When Cs4BeP2 in R-3m is calculated with DFT (PBEsol) (remark: without LO-TO splitting), the highest Γ-point phonon frequency is 849 1/cm. We ran mBEEF on the (100) face of YHOSe in P21/m (20.6-Å-thick slab) (remark: doubtful: it includes the strain energy of another functional's geometry) and found that its specific surface energy is 0.5 J m⁻². We ran HSE06 hybrid DFT on the point defect Si_Bi in Ca4BiTe2I in I4/mmm (1 out of 4) (remark: doubtful) and found that its computed maximum gap around the Fermi energy is 0.713 eV and its computed energy separation between the highest filled and lowest empty states is 0.609 eV. We ran HISS on SrPd2Ga in C2/m and found that its N(E) within ~0.4 eV of E_F is 0.315 states/eV per atom. We ran r²SCAN+rVV10 on the neutral point defect He_i in ScHfIrCo in F-43m (32 atoms per supercell) and found that its N(E) within ~0.4 eV of E_F is 0.352 states/eV per atom, its spin polarization ratio near the Fermi energy is 52.03 %, its total magnetization of the cell is 8.264 μ_B and its max. atomic spin moment m_s is 1.500 μ_B. We ran mBEEF on the point defect Ba_Sr (4-fold site) in Sr5Ag3 in Fmmm (1 out of 20) and found that its N(E) within ~0.4 eV of E_F is 0.699 states/eV per atom. When thortveitite (Sc2Si2O7) in C2/m is calculated with HSE06 hybrid DFT, the lattice constant a is 6.494 Å, the lattice parameter b is 8.513 Å, the cell parameter along the c axis is 4.688 Å and the β angle of the conventional unit cell is 102.8 °. Experiment gives it a = 6.503, b = 8.498, c = 4.682 Å (structure refinement, on the paper's own axes). When HfZrTa2Sn2 in Fmm2 is calculated with r2SCAN meta-GGA, the lattice constant a is 5.734 Å, the lattice parameter b is 5.738 Å, the cell parameter along the c axis is 15.30 Å, the crystallographic density D_x is 11.46 g/cm^3, the mean NN distance is 2.893 Å and the mean separation ⟨d⟩ between tantalum and its 8 closest neighbors is 2.900 Å. When Pd substituting for Ir in IrCoGa2 in Fm-3m (1 in 8) is calculated with BEEF-vdW, the N(E) within ~0.4 eV of E_F is 0.472 states/eV per atom, the spin polarization ratio near the Fermi energy is 18.01 % and the max. atomic spin moment m_s is 0.428 μ_B. We ran HSE12 on the (11-20) face of CaYPt4In2 in P-6m2 (4.5-Å-thick slab) and found that its computed E_g is 0.0 eV. We ran HSE06 hybrid DFT on ordered Sn0.1Ge0.9 in Cm and found that its N(E) within ~0.4 eV of E_F is 0.013 states/eV per atom. We ran PBEsol+D3 on a sheet of LaH2Cl in R-3m (3 layers) and found that its electron affinity χ is 3.8 eV.